Simulation summary

- rhombohedral ordered PbZr₀.₅Ti₀.₅O₃ [R3m]: GGA-PBEsol static dielectric constant 140.1; vs measured: PbZr0.5Ti0.5O3 (alloy): static permittivity 1800
- spinel zinc rhodium oxide: GGA-PBEsol (remark: doubtful) static dielectric constant 12.7
- cubic ordered Li₂Se₀.₇₅S₀.₂₅ [Pm3̄m]: GGA-PBE static dielectric constant 8.1
- cubic ordered Li₂Se₀.₂₅S₀.₇₅ [Pm3̄m]: GGA-PBE static dielectric constant 7.9
- tetragonal ordered Ga₀.₂Al₀.₈P [I4̄m2]: GGA-PBE static dielectric constant 10.9
- trigonal ordered Mg₀.₅Zn₀.₅S₀.₅Se₀.₅ [P3m1]: GGA-PBEsol static dielectric constant 8.4
- Ac4O4BrCl3 [I4mm]: GGA-PBEsol static dielectric constant 13.9
- rhombohedral LiCaMg₃B₃N₆ [R3̄m]: r²SCAN static dielectric constant 39.7
- monoclinic TiGeSi₂O₈ [C2]: GGA-PBEsol static dielectric constant 5.0
- tetragonal ordered ThSi₀.₅Ge₀.₅O₄ [I4̄m2]: GGA-PBEsol static dielectric constant 13.9
- monoclinic ordered Mg₀.₅Zn₀.₅GeO₂ [Pm]: GGA-PBEsol static dielectric constant 17.1
- tetragonal Ba₂F₂ClI [P4mm]: r²SCAN static dielectric constant 8.3
- LiPSe2 [Cc]: GGA-PBE (remark: doubtful) static dielectric constant 13.6
- monoclinic ordered Cs₀.₅K₀.₅Cl [C2/m]: LDA static dielectric constant 12.7
- tetragonal ordered AcOBr₀.₇₅Cl₀.₂₅ [I4mm]: GGA-PBEsol static dielectric constant 13.8
- InGaO3 [R32]: GGA-PBEsol static dielectric constant 14.6
- rock-salt NaF [Fm-3m]: r²SCAN static dielectric constant 4.7; vs measured: static permittivity 4.92 (NaCl structure, 200 K)
- triclinic Na₃Y₃Se₂S₄ [P1̄]: r²SCAN static dielectric constant 12.6
- wurtzite gallium phosphide [P6₃mc]: GGA-PBE (remark: doubtful) static dielectric constant 12.5; vs measured: GaP (zincblende, F-43m): static permittivity 11.1 (298 K)
- triclinic Cd₃Br₂Cl₄ [P1̄]: PBE+D3(BJ) static dielectric constant 7.4
- Zn4Te3S [P-43m]: GGA-PBE (remark: doubtful) static dielectric constant 12.0
- trigonal MgAlInTiN₄ [P3m1]: GGA-PBEsol (remark: doubtful) static dielectric constant 23.4
- sphalerite (zinc sulfide): GGA-PBEsol static dielectric constant 9.0; vs measured: static permittivity 8.9 (300 K, oscillator fit to infrared reflectivity)
- rhombohedral lead titanate (PbTiO₃) [R3m]: GGA-PBEsol static dielectric constant 218.4; vs measured: PbTiO3 (P4mm): static permittivity 200 (ceramic, approximate)